Computed values

NaBiHf<sub>2</sub>O<sub>6</sub> in No. 225; r²SCAN; volume: 13.5 Å³/atom
cubic lead hafnate in No. 221; PET-OMAD-S (machine-learned potential); volume: 13.9 Å³/atom [measured: PbHfO3 (Pbam): volume = 14.12 Å³/atom (diffraction)]
ordered Hf<sub>0.5</sub>Zr<sub>0.5</sub>O<sub>2</sub> in No. 115, biaxial ε<sub>∥</sub> = -1.5%, (001) plane; GGA-PBE; volume: 11.1 Å³/atom
CaSrAl<sub>7</sub>Ge in No. 99; GGA-PBE; volume: 21.6 Å³/atom
BaPbTi2O6 in Pmm2; GGA-PBE (remark: doubtful: it relaxed to a cell whose proportions differ from the given one's by over 8%); volume: 14.0 Å³/atom
In<sub>6</sub>AlAs<sub>4</sub>Sb<sub>3</sub> in No. 44; SevenNet-l3i5+D3(BJ) (machine-learned potential); volume: 30.4 Å³/atom
AgCuO in No. 67, at 5 gigapascals; PET-OMAD-S (machine-learned potential); volume: 13.1 Å³/atom
MnFe<sub>3</sub> in No. 12, at 2 gigapascals; DFT-LDA (remark: doubtful); volume: 9.7 Å³/atom
NiAs-type manganese selenide, +0.5% uniaxial strain parallel to [1-100]; PET-OMat-S (machine-learned potential); volume: 19.2 Å³/atom [measured: unstrained MnSe (P63mc): volume = 24.70 Å³/atom (diffraction)]
Mg<sub>3</sub>Cu<sub>2</sub>O<sub>5</sub> in No. 139; GGA-PBEsol; volume: 9.3 Å³/atom
YRu<sub>3</sub>Si<sub>2</sub> in No. 191, biaxial ε<sub>∥</sub> = -1.5%, (10-10) plane; PET-MAD-S 1.6 (machine-learned potential); volume: 15.6 Å³/atom
NaCdSb in No. 62, biaxial ε<sub>∥</sub> = -2.4%, (100) plane; r²SCAN; volume: 26.1 Å³/atom